Computed values

crystal  space group  system  experiment  theory  remark  theoretical band gap [eV]
TaZn3  Pm-3m  -  -  rSCAN  -  0.00
ordered In0.5Ga0.5P0.5As0.5  P3m1, No. 156  uniaxial [0001] strain of +2.25%  -  GW (G0W0@PBE)  -  0.69
SnSb2Te4  -  sheet, +1.5% biaxial strain in its plane  -  DFT-LDA  -  0.46
MoTiC  P3m1, No. 156  (10-10) biaxial strain, ε = +1.2%  -  DFT (PBE)  -  0.00
RuAl2BaO6  R32, No. 155  -  -  LAK  -  0.00
ZnCdMgO3  P3m1, No. 156  (11-20) biaxial strain, ε = -1%  -  GW (G0W0@PBE)  -  2.43
Ba2CoVO6  Pmm2  -  -  HSE06 hybrid DFT  -  0.00
Pb2NbTiO6  P4/mmm  -  -  MS2  -  0.00
VPtSe2Te2  P3m1  -  -  rev-vdW-DF2  -  0.00
Ni2AlO4  Fd-3m  -  -  r2SCAN meta-GGA  -  0.00
CrCa3N3  P6_3/m, No. 176  5 GPa  -  r2SCAN meta-GGA  -  0.00
ordered Hf0.6Zr0.4C  C2/m, No. 12  uniaxial [001] strain of -1.6%  -  DFT (PBE)  -  0.00
Ba2NF  P-3m1, No. 164  (0001) biaxial strain, ε = +4.5%  -  DFT (PBE)  -  1.20
NbTiBaNaO6  F-43m, No. 216  -  -  DFT (PBEsol)  -  1.65
ordered Mg0.5Zn0.5O  P3m1, No. 156  (0001) biaxial strain, ε = -2%  Mg0.5Zn0.5O (alloy, P63mc): band gap = 4.5 eV (film)  GW (G0W0@PBE)  -  3.46
ordered Hf0.5Ti0.5O2  Pmmm, No. 47  under +6.75% shear between [100] and [001]  Hf0.5Ti0.5O2 (orthorhombic, Pbcn): optical gap = 3.42 eV (film, annealed, indirect allowed transition, XPS Hf:Ti 0.38:0.62, optical absorption)  HSE06 hybrid DFT  -  3.32
SnCs2BrClI4  I4mm, No. 107  biaxially strained by +3% in the (001) plane, cell otherwise fixed  -  DFT-LDA  -  0.00
ordered Ta1.5Nb0.5O5  Amm2, No. 38  -  -  PBE0@PBE  -  5.30
ordered AlP0.5As0.25Sb0.25  Pm, No. 6  -  -  PBE+D3(BJ)  -  0.58
Sn3Pb3Si2  P3m1  -1% uniaxial strain along [1-100]  -  HSE06 hybrid DFT  doubtful: the step to a band edge, which was taken from another method's bands, may not hold here  0.00
wurtzite CdSe  P6_3mc, No. 186  -  band gap = 1.7 eV (300 K)  DFT (PBE)  -  0.53
rock-salt GaN  Fm-3m  -  GaN (phase not stated): band gap = 3.4 eV (direct, approximate)  PBE0@PBE  -  2.40
chalcopyrite InLiTe2  -  -  band gap = 1.5 eV (tetragonal, direct)  DFT (PBE)  -  1.41
HfSSe  P3m1, No. 156  (0001) biaxial strain, ε = -0.5%  -  GW (G0W0@LDA)  -  1.03
ordered Mg0.8Zn0.2O  I4/m, No. 87  -  -  r2SCAN meta-GGA  -  3.88
TaAsO5  Pnma, No. 62  -  -  HSE06@PBE  -  4.93
ordered W0.75Mo0.25SeTe0.75S0.25  Pm, No. 6  under +2.25% shear between [100] and [010]  -  HSE06 hybrid DFT  -  1.12
Cu2InAlO4  P-3m1  -  -  GW (G0W0@PBE)  -  1.80
P  Cmce, No. 64  (010) biaxial strain, ε = -0.5%  unstrained P (black phosphorus, Cmce): band gap = 0.3 eV (bulk)  TPSS  -  0.00
ordered Ba0.5Sr0.5RuO3  Imm2, No. 44  (001) biaxial strain, ε = -2%  -  WC  -  0.00
ordered Hf0.5Zr0.5SnS4  P3m1, No. 156  -  -  PBE+D3(BJ)  -  0.94
TiW3  P2/m  +1.5% uniaxial strain along [001]  -  DFT (PBE)  -  0.00